Simulation summary

Task: estimate the PBE+D3(BJ) result for a two-dimensional structure of W2MoS6 (space group Cm) (thickness 1 layer).
Answer: VBM depth below vacuum 5.7 eV

Q: What does r²SCAN+D3(BJ) give for a two-dimensional structure of ordered Sb2Se1.5Te1.5 (space group C2/m) (thickness 1 layer)?
A: The VBM depth below vacuum is 5.2 eV.

Task: estimate the r²SCAN result for lithium indium oxide (100) (space group I4_1/amd) (d_slab = 6.5 Å).
Answer: VBM depth below vacuum 5.6 eV

Q: What does HSE06@PBE give for the (110) surface of zinc-blende InP (space group F-43m) (12.5 Å film)?
A: The VBM depth below vacuum is 5.6 eV.
In experiments on it, the ionisation energy is 5.69 eV (zincblende, (110) face, 300 K, photoemission).

Task: estimate the GGA-PBEsol result for BiTaTe4 (100) (space group Pmn2_1) (d_slab = 5.8 Å).
Answer: VBM depth below vacuum 4.8 eV

Q: What does r²SCAN give for In2GaP3 (11-20) (space group P3m1) (d_slab = 6.1 Å)?
A: The VBM depth below vacuum is 5.5 eV.

Task: estimate the GGA-PBEsol result for diamond-cubic germanium (111) (slab thickness 16.4 Å, H-passivated).
Answer: VBM depth below vacuum 4.4 eV

Q: What does DFT-LDA give for a (100)-oriented surface of rutile (titanium dioxide) (d_slab = 9.2 Å)?
A: The VBM depth below vacuum is 8.0 eV.
Measurements on TiO2 (P42/mnm) find an ionisation energy of 7.67 eV (single crystal, (110) face, UPS work function plus XPS valence-band edge).